Computed values

Zn2AsBr, Se substituting for As in a sheet, 1 in 9
functional: GGA-PBE
remark: doubtful: the moment doesn't fit the electron count, so bands are partly filled on this k-mesh
calculated largest energy gap near the Fermi level: 0.252 eV
calculated electronic gap between occupied and empty levels: 0.000 eV

ordered GeS0.5Se0.5 [Pmc21], two-dimensional structure, 4-layer
functional: DFT-LDA
calculated energy band gap: 0.75 eV
expt.: bulk GeS0.5Se0.5 (alloy, Pnma): band gap 1.38 eV (polarised absorption and photoreflectance)

C3 Nb2 Ti1 [C2/m]
functional: GGA-PBE
D(E) averaged from about 0.4 eV below to about 0.4 eV above EF: 0.333 states/eV per atom

rock-salt NaF, neutral H interstitial, calculated in a cell of 32 atoms
functional: DFT-LDA
total spin magnetic moment of the cell: 1 Bohr magnetons
max. atomic spin moment ms: 0.229 Bohr magnetons

TaWMo [I4mm], neutral H interstitial, 27-atom cell, from the pure elements
functional: PET-OMAD-S (machine-learned potential)
E_form: 0.06 eV

RuAl2 [Fddd], Hg substituting for Al, 1 in 16
functional: GGA-PBE
substitution energy: 2.74 eV

zinc-blende Sn0.5Ge0.5(110) surface, slab thickness 11.0 Å, H-passivated
functional: DFT-LDA
conduction band minimum below the vacuum level: 4.39 eV

O2 Si1 [P21]
functional: HSE06@PBE
calculated lowest direct band-gap energy E_dir: 7.424 eV
expt.: O2 Si1 (P42/mnm): optical gap 8.75 eV (single crystal, 290 K, optical absorption threshold)

Al5 Ga1 Sb6 [P3m1], substitutional Sn on the Al site (site 1 of 5), substituted fraction x = 1/15
functional: GGA-PBEsol
remark: doubtful: it includes the strain energy of another functional's geometry
substitution energy: 0.92 eV

C1 Ca1 N2(11-20) surface [R-3m], film thickness 3.7 Å
functional: SevenNet-0 (machine-learned potential)
surface energy per unit area: 0.47 J m⁻²

Ca4 La1 Sr3 [Im-3m]
functional: GGA-PBEsol
density: 2.715 g/cm3
average distance from each atom to its closest neighbor: 3.822 Å
unit-cell edge length a: 8.826 Å
mean Sr–neighbor distance (8 nearest neighbors): 3.822 Å
mean La–neighbor distance (8 nearest neighbors): 3.822 Å

R-Nb2O5(100) surface, film thickness 12.9 Å
functional: HSE06@PBE
calculated lowest direct band-gap energy E_dir: 4.374 eV
expt.: bulk Nb2O5 (orthorhombic, Pbam): band gap 3.5 eV

Bi1 Sb5 Te9 [Cm], two-dimensional structure, layer count 1
functional: r2SCAN+D3(BJ)
conduction band minimum below the vacuum level: 4.19 eV

CdHgZn2P2BrCl [Cm]
functional: PET-OMAD-S (machine-learned potential)
formation energy per atom: -0.40 eV/atom

CoP3 [Im-3]
functional: GGA-PBE
remark: doubtful
D(E) averaged from about 0.4 eV below to about 0.4 eV above EF: 0.048 states/eV per atom

β-Si3N4 [P63/m]
functional: GGA-PBE
calculated lowest direct band-gap energy E_dir: 4.480 eV
expt.: Si3N4 (cubic spinel, Fd-3m): band gap 4.8 eV (powder, soft X-ray absorption and emission spectroscopy)